Computed values

PBEsol gives tetragonal magnesium indium selenide (MgIn2Se4) (I-42m, No. 121) (+1.6% biaxial strain in the (110) plane, other dimensions held) (remark: without LO-TO splitting) a highest zone-center phonon frequency of 272 cm-1.
HSE12 gives hexagonal tungsten gallium carbide (W2GaC) (P63/mmc, No. 194) (at 6 GPa) a lowest optical phonon at the zone centre (negative if imaginary) of 62.98 cm⁻¹.
r2SCAN gives tetragonal Ni-Cu-In compound Ni2CuIn (P4/mmm, No. 123) a volume of 12.9 Å³/atom.
r2SCAN gives orthorhombic vanadium molybdenum silicide (V3MoSi2) (Cmmm, No. 65) (on the lattice of Ti3MoSi2) a density of states within about 0.2 eV of the Fermi level of 0.896 states/eV per atom.
HSE06 predicts that trigonal B3N2Sb (P3m1, No. 156) (remark: doubtful: it includes the strain energy of another functional's geometry) has a formation energy of 0.12 eV/atom.
r2SCAN gives rhombohedral B2Ga2InP5 (R3m, No. 160) (remark: doubtful) a mean electron effective mass of 0.25 m_e.
r2SCAN predicts that cubic Ta-Mo compound TaMo (Fd-3m, No. 227) has a density of 13.81 g/cm³, a mean distance to the nearest neighbour of 2.786 Å, a lattice constant a of 6.434 Å and a mean distance from the Ta site to its 8 nearest neighbours of 2.786 Å.
rVV10 gives CuC2NH2Br (P-1) (+1.2% biaxial strain in the (010) plane) a lowest optical phonon at the zone centre (negative if imaginary) of 36.49 cm⁻¹.
PBEsol gives rhombohedral AsTeY2 (R-3m, No. 166) a density of states within about 0.2 eV of the Fermi level of 0.369 states/eV per atom, a mean Fermi velocity of 6.294 10⁵ m/s, a shear modulus (Hill average) of 45.34 GPa, a Young's modulus (Hill average) of 113.0 GPa, an elastic constant C11 of 132.8 GPa and an elastic constant C12 of 36.81 GPa.
MACE-MPA-0 (machine-learned potential) gives orthorhombic zirconium carbide (Zr3C) (Immm, No. 71) a formation energy of -0.41 eV/atom.
r2SCAN predicts that tetragonal yttrium ruthenium gallium carbide (YRu2Ga2C) (P4/mmm, No. 123) has a formation energy of -0.49 eV/atom.
PBEsol+DMFT predicts that tetragonal ordered Ti0.5Hf0.5Ga3 (P4/mmm, No. 123) has a largest lasting moment of a d shell in the paramagnet of 0.166 μB, a largest instantaneous moment of a d shell of 1.638 μB and a mass enhancement of the quasiparticles of 1.089.
HSE06 gives In6Al2N5As3 (Cm) a calculated band gap of 0.00 eV.
HSE06 predicts that trigonal BaO6PbS (P312, No. 149) has a lowest optical phonon at the zone centre (negative if imaginary) of 87.28 cm⁻¹.
N12 gives tetragonal Nb-Pt-Cu compound Nb2PtCu (I4/mmm, No. 139) a volume of 15.4 Å³/atom.
MACE-MPA-0 (machine-learned potential) gives rhombohedral cadmium sulfide (CdS) (R3m, No. 160) (+2.25% biaxial strain in the (0001) plane, other dimensions held) (remark: without LO-TO splitting) a highest zone-center phonon frequency of 259 cm-1. In the lab, CdS (F-43m) shows a highest zone-centre phonon of 246 cm⁻¹ (film, 4.1 nm, 100 K, in situ resonant Raman).
HSE06 predicts that monoclinic yttrium molybdenum nitride (YMoN3) (P21/m, No. 11) has a volume of 15.2 Å³/atom.
SevenNet-l3i5 (machine-learned potential) predicts that tetragonal CuGeSiZr (P4/nmm, No. 129) has a bulk modulus of 122 GPa.
PBEsol on HSE06 bands + SOC predicts that rhombohedral yttrium scandium aluminum nitride (YScAl2N4) (R3m, No. 160) (-2.4% biaxial strain in the (10-10) plane) has an electron mobility at 300 K (mean over directions) of 332.6 cm²/(V s), an electron mobility at 300 K (in the strained plane, on average) of 359.9 cm²/(V s), an electron mobility at 300 K (normal to the strained plane) of 278.0 cm²/(V s), a hole mobility at 300 K (mean over directions) of 275.7 cm²/(V s), a hole mobility at 300 K (in the strained plane, on average) of 317.6 cm²/(V s) and a hole mobility at 300 K (normal to the strained plane) of 191.9 cm²/(V s).
PBEsol gives CuBi3O6 (P2/m) (remark: doubtful) a mean electronic relative permittivity of 10.14 and a long-wavelength refractive index (mean over directions) of 3.184.
HSE06 gives MgZn3S3Se (Amm2) a calculated band gap of 3.01 eV.
M06-2X gives monoclinic magnesium cadmium mercury sulfide (MgCdHgS3) (Cm, No. 8) a calculated smallest direct gap of 4.376 eV.
r2SCAN predicts that cubic Ge2In2S7 (Fd-3m, No. 227) has a formation energy of -0.24 eV/atom.
r²SCAN+D3(BJ) gives Zr2S2SeTe (P3m1) (+1.5% biaxial strain in the (0001) plane, other dimensions held) (remark: without LO-TO splitting) a highest zone-center phonon frequency of 309 cm-1.
vdW-DF2 gives NaSrZnBi (F-43m) a formation energy of -0.60 eV/atom.
LDA predicts that tetragonal PSZr (P4/nmm, No. 129) has a calculated band gap of 0.00 eV.
WC gives Cd2GeSiSb4 (I-4) a volume of 30.5 Å³/atom.
HSE06 gives monoclinic In2SSe2 (Cm, No. 8) a calculated band gap of 1.80 eV.
r2SCAN predicts that KNaTeBr6 (P312) (+1% uniaxial strain along [11-20]) (remark: without LO-TO splitting) has a highest zone-center phonon frequency of 195 cm-1.
r²SCAN+D3(BJ) gives ZrTiTe4 (C2/m) (at 2 GPa) a lowest optical phonon at the zone centre (negative if imaginary) of 70.06 cm⁻¹.
r2SCAN gives tetragonal Ni-Ag compound Ni5Ag (P4/mmm, No. 123) (on the lattice of Pd5Ag) a calculated band gap of 0.00 eV.
PBEsol gives InCdGaF6 (P312) an elastic constant C13 of 22.96 GPa, an elastic constant C33 of 28.43 GPa, an elastic constant C44 of 9.94 GPa, a Poisson's ratio (Hill average) of 0.364, a longitudinal speed of sound in a polycrystal of 3.282 km/s and a transverse speed of sound in a polycrystal of 1.517 km/s.